Calculated properties

In experiments on unstrained TiO2 (anatase, I41/amd), the hole mass is 0.8 m_e (298 K). Calculations on anatase TiO2 (I41/amd) ((100) in-plane biaxial strain of -1.5%) with mBJ yield a hole mass (harmonic mean over directions) of 1.859 m_e.
With GGA-PBE, we obtain for TiGeN2O (Cc) (+2.25% [001]/[100] shear strain) (remark: doubtful) a mean electron effective mass of 2.03 m_e.
With GFN1-xTB (tight binding), we obtain for SnGeSi12 (R3m) ((0001) in-plane biaxial strain of -0.75%) an energy relative to the unstrained cell of 1.331 meV/atom and a mean in-plane stress, positive in tension of -1.201 GPa.
Calculations on K2SbNbO6 (Fm-3m) with SevenNet-l3i5 (machine-learned potential) yield a volume of 13.1 Å³/atom.
As measured, InN (P63mc) has a volume of 15.39 Å³/atom (diffraction). Calculations on InN (P63/mmc) with GGA-PBE yield a volume of 13.4 Å³/atom.
When SrTiO3 (Pm-3m) is measured, the volume is 11.85 Å³/atom (diffraction). Calculations on SrTiO3 (P4/mbm) with LDA yield a volume of 11.5 Å³/atom.
Calculations on 19H-SiC (P3m1) (+0.75% biaxial strain in the (11-20) plane) with r²SCAN yield a strain normal to the (11-20) plane of -0.210 %.
Calculations on K2TlIn (F-43m) with PBE+D3(BJ) yield a calculated band gap of 0.00 eV.
With PET-OMat-S (machine-learned potential), we obtain for PdNi6AuIn4 (Pmm2) a volume of 16.9 Å³/atom.
Calculations on ordered In0.5GaAl0.5O3 (R3) (+3% axial strain in the [0001] direction) with GGA-PBEsol yield a mean transverse strain of -0.621 %.
Calculations on ordered Sn0.5Ge0.5S0.25Se1.75 (Cm) (+3% axial strain in the [001] direction) with SCAN (remark: doubtful: so small a gap may close between the k-points) yield a calculated band gap of 0.10 eV.
Calculations on Mn3CuN (P-4m2) with GGA-PBEsol yield a net magnetic moment of 0.00 μB/atom.
Experiment gives ZrO2 (phase not stated) a band gap of 5.8 eV. With PBE0@PBE, we obtain for anatase-type ZrO2 (I41/amd) a calculated band gap of 6.56 eV.
Calculations on NaAuH2O2 (Pm) with GGA-PBEsol yield a lattice constant a of 3.131 Å, a lattice constant b of 3.588 Å, a lattice constant c of 5.874 Å, a density of 6.534 g/cm³, a mean distance to the nearest neighbour of 1.445 Å and a β of the conventional cell of 102.0 °.
With GGA-PBEsol, we obtain for Mg2Sc (P63/mmc) a density of 2.240 g/cm³, a mean distance to the nearest neighbour of 3.196 Å, a lattice constant a of 3.200 Å, a lattice constant c of 15.64 Å and a mean distance from the Sc site to its 12 nearest neighbours of 3.198 Å.
Experiment gives unstrained La2Ti2O7 (monoclinic perovskite, P21) a band gap of 3.8 eV. With HSEsol, we obtain for pyrochlore La2Ti2O7 (Fd-3m) (+3% biaxial strain in the (110) plane, other dimensions held) a calculated smallest direct gap of 4.141 eV.
With PBE+U, we obtain for Mn3Cr4O6F6 (I-43m) a volume of 15.7 Å³/atom.
Calculations on Ir2CoAl3 (C2/m) (-1.2% axial strain in the [010] direction) with r²SCAN yield a density of states within about 0.4 eV of the Fermi level of 0.246 states/eV per atom, a spin polarisation near the Fermi level of 45.96 % and a largest spin moment on one atom of 0.756 μB.
Experiment gives FeO (R-3m) a volume of 10.04 Å³/atom (12 K, diffraction). With GGA-PBE, we obtain for B8 FeO (P63/mmc) a volume of 9.6 Å³/atom.
Calculations on Na2MnCl4 (Pbam) (+3% axial strain in the [001] direction) with SevenNet-l3i5 (machine-learned potential) yield an energy relative to the unstrained cell of 2.125 meV/atom and a uniaxial stress, positive in tension of 0.955 GPa.
Calculations on CsNaCl2 (Cmcm) with GGA-PBEsol yield a volume of 30.0 Å³/atom.
Calculations on ordered HfS0.5SeTe0.5 (P3m1) (P3m1 ordered phase, 40% dissimilar pairs) with GGA-PBE (remark: doubtful: it includes the strain energy of another functional's geometry) yield an energy relative to the P3m1 order with 20% unlike pairs of 0.568 meV/atom.
With GGA-PBE, we obtain for NaLaTi2O6 (Fm-3m) (under 12 GPa) a bulk modulus of 232 GPa.
Calculations on ordered CdSn0.5Si0.5N2 (Pc) (+4.5% [010]/[001] shear strain) with WC yield a mean electron effective mass of 0.12 m_e.